Simulation summary

Y2AsN [P4/mmm, tetragonal] by vdW-DF3-opt2 -> lowest optical phonon at the zone centre (negative if imaginary) -170.2 cm⁻¹
Mo2N [P63/mmc, hexagonal] by PET-MAD-S 1.6 (machine-learned potential) -> volume 12 Å³/atom; vs measured: Mo2N (I41/amd): volume = 11.76 Å³/atom (diffraction)
Au3Mn2Mg [P4/mmm, tetragonal] by DFT-r2SCAN (remark: not the ground state) -> lowest optical phonon at the zone centre (negative if imaginary) 58.44 cm⁻¹
MgGa4O7 [C2/c], at 1.5 GPa by DFT-r2SCAN -> volume 12 Å³/atom
RhLiS2 [P-3m1, trigonal], +4.5% shear strain between [0001] and [1-100] by DFT-PBEsol -> lowest optical phonon at the zone centre (negative if imaginary) 148.6 cm⁻¹
SnCdNa2Cl6 [R3, rhombohedral] by vdW-DF2 (remark: doubtful) -> mean electron effective mass 0.98 m_e
K3Rb3Te2SSe3 [R3, rhombohedral] by DFT-PBEsol -> theoretical band gap 0.5 eV
LaScGa2 [P4/mmm], -0.5% uniaxial strain along [001] by mBEEF -> density of states within about 0.2 eV of the Fermi level 0.587 states/eV per atom, mean Fermi velocity 3.993 10⁵ m/s, energy relative to the unstrained cell 0.054 meV/atom, uniaxial stress, positive in tension -0.712 GPa
NaSe2F2 [C2/m, monoclinic] by DFT-r2SCAN -> density of states within about 0.2 eV of the Fermi level 0.077 states/eV per atom
MoNb2W3 [P4/mmm] by SG4 -> theoretical band gap 0.0 eV
YZrC2 [P4/mmm] by DFT (LDA) -> density of states within about 0.2 eV of the Fermi level 0.412 states/eV per atom, mean Fermi velocity 6.364 10⁵ m/s
HgAlSc2 [Fm-3m, cubic] by PET-OMat-S (machine-learned potential) -> shear modulus (Hill average) 25.61 GPa, Young's modulus (Hill average) 68.97 GPa, elastic constant C11 81.55 GPa, elastic constant C12 71.62 GPa, elastic constant C44 63.54 GPa, Poisson's ratio (Hill average) 0.347
YPdIn [P-62m] by OFR2 -> density of states within about 0.2 eV of the Fermi level 0.672 states/eV per atom
Ta2MoZn [P4/mmm] by PBEsol+DMFT -> largest lasting moment of a d shell in the paramagnet 0.051 μB, largest instantaneous moment of a d shell 1.668 μB, mass enhancement of the quasiparticles 1.017
monoclinic BiBaO3 [C2/m, monoclinic] by DFT-HSE06 -> theoretical band gap 0.9 eV
AlCuNiIr [F-43m, cubic] by DFT-HSE06 -> elastic constant C44 122.7 GPa, Poisson's ratio (Hill average) 0.341